LaRh2InBi (I4mm) was studied in DFT-PBEsol, where its volume equals 22 Å³/atom.

Within DFT (LDA), TiIrO4 (Cmmm) is found to have an energy of formation of -2.3 eV/atom.

Within DFT (LDA), PbTaAsO6 (P312) is found to have a mean electron mass of 0.50 m_e.

Within PBE+D3, InBi (Fm-3m) is found to have a density of states within about 0.2 eV of the Fermi level of 0.665 states/eV per atom and a mean Fermi velocity of 10.55 10⁵ m/s.

Within DFT-PBEsol, ordered Hf0.5Zr0.25Ti0.25N (Cm) (+3% biaxial strain in the (010) plane) is found to have a density of states within about 0.2 eV of the Fermi level of 0.356 states/eV per atom and a mean in-plane stress, positive in tension of 14.80 GPa.

Within DFT-PBEsol, AlNbO4 (P21) is found to have a calculated smallest direct gap of 2.721 eV.

Within PBE+D3(BJ), Al4Se3S (P3m1) (+0.8% biaxial strain in the (0001) plane) is found to have a lattice constant a of 3.713 Å, a lattice constant c of 16.05 Å, a density of 3.265 g/cm³, a mean distance to the nearest neighbour of 2.426 Å, a shortest distance from Se to its first shell of neighbours of 2.447 Å and a longest distance from Se to its first shell of neighbours of 2.448 Å.

Within PBE+U, SrFe2B2O6 (I4/mcm) is found to have a volume of 13 Å³/atom.

Within DFT-r2SCAN, RhCo (R-3m) is found to have a density of states within about 0.2 eV of the Fermi level of 1.024 states/eV per atom, a mean Fermi velocity of 4.263 10⁵ m/s, a spin polarisation near the Fermi level of -62.59 % and a largest spin moment on one atom of 2.112 μB.

Within MACE-MPA-0 (machine-learned potential), CdZnSnO4 (Pmma) is found to have an energy of formation of -1.6 eV/atom.

Within DFT-PBEsol, KNa2Cl3 (Immm) (+3% uniaxial strain along [100], other dimensions held) is found to have a calculated band gap of 4.8 eV.

NiFe (P-6m2) (+4.5% shear strain between [1-100] and [0001]) was studied in DFT-PBEsol, where its density of states within about 0.2 eV of the Fermi level equals 0.929 states/eV per atom, its mean Fermi velocity equals 3.178 10⁵ m/s, its spin polarisation near the Fermi level equals -41.54 %, its largest spin moment on one atom equals 2.369 μB, its energy relative to the unstrained cell equals 5.256 meV/atom and its shear stress equals 3.451 GPa. In the lab, unstrained Fe0.5Ni0.5 (alloy, Fm-3m) shows an ordered moment of 2.6 μB (for Fe, neutron diffraction and magnetometry).

B-Nb2O5 (C2/c) was studied in optB88-vdW, where its calculated band gap equals 2.6 eV. In the lab, Nb2O5 (phase not stated) shows a band gap of 3.48 eV.

Within PET-OMat-S (machine-learned potential), ordered K0.75Na0.25Pb2 (P3m1) is found to have an energy of formation of -0.2 eV/atom.

InSi2SbO8 (I-4m2) was studied in DFT-PBEsol, where its calculated band gap equals 1.2 eV.

Within DFT (LDA), WAg (Cmmm) is found to have a density of states within about 0.2 eV of the Fermi level of 0.628 states/eV per atom and a mean Fermi velocity of 5.849 10⁵ m/s.

ordered Zr0.25Ti0.75N (C2/m) (+3% biaxial strain in the (010) plane) was studied in MACE-MPA-0 (machine-learned potential), where its volume equals 11 Å³/atom.

Within DFT-PBE, Ti2CN (P4/mmm) is found to have a density of 5.125 g/cm³, a mean distance to the nearest neighbour of 2.144 Å, a lattice constant a of 3.032 Å, a lattice constant c of 4.290 Å and a mean distance from the Ti site to its 6 nearest neighbours of 2.144 Å.

SiCO4 (P4/nbm) was studied in DFT-PBE, where its calculated smallest direct gap equals 1.227 eV.

A sheet of Ga2SeS was studied in PET-OMAD-S (machine-learned potential), where its mean in-plane Young's modulus of the sheet equals 70.37 N/m.

BiSbSe3 (R3m) was studied in PBEsol+D3, where its elastic constant C44 equals 43.50 GPa.

ordered GaP0.5As0.5 (P3m1) (+3% biaxial strain in the (0001) plane, other dimensions held) was studied in DFT (LDA), where its calculated band gap equals 0.4 eV. As measured, unstrained GaP0.5As0.5 (alloy, F-43m) has a band gap of 2.0 eV (300 K).

Within MACE-MPA-0 (machine-learned potential), RuPt (R-3m) is found to have a volume of 15 Å³/atom.

ordered Ga0.375Al0.625As (P3m1) (P3m1 order with 38% unlike pairs) was studied in DFT-PBE, where its energy of formation equals -0.4 eV/atom.

ordered ScIn0.5Ga0.5O3 (R3) was studied in DFT-PBE, where its volume equals 12 Å³/atom.

ordered Sn0.5Ge0.5 (P63/mmc) was studied in DFT-r2SCAN, where its lowest optical phonon at the zone centre (negative if imaginary) equals 65.12 cm⁻¹.

Within PBE+D3(BJ), Cu2NF (P-4m2) is found to have a calculated band gap of 0.0 eV.

Within AM05, KCaBr2I (Pmma) is found to have a mean electron mass of 0.36 m_e.

ThB12 (Fm-3m) (at 5 GPa) was studied in SevenNet-l3i5 (machine-learned potential), where its volume equals 8 Å³/atom.

zinc-blende InSb (F-43m) (-0.5% uniaxial strain along [111]) was studied in PBE+D3, where its volume equals 36 Å³/atom. Measurements on unstrained InSb (F-43m) find a volume of 33.98 Å³/atom (diffraction).

Within rigid-ion Morse (force field), BaSrTiSnO6 (P42/mmc) (remark: doubtful: the cells may differ in a second way, such as a distortion that only some of them made, so their differences needn't come from the stated change) is found to have an energy relative to the I-4 order of -2.436 meV/atom.

Within r2SCAN+D3(BJ), B1 CdS is found to have a volume of 20 Å³/atom. In the lab, CdS (F-43m) shows a volume of 24.81 Å³/atom (diffraction).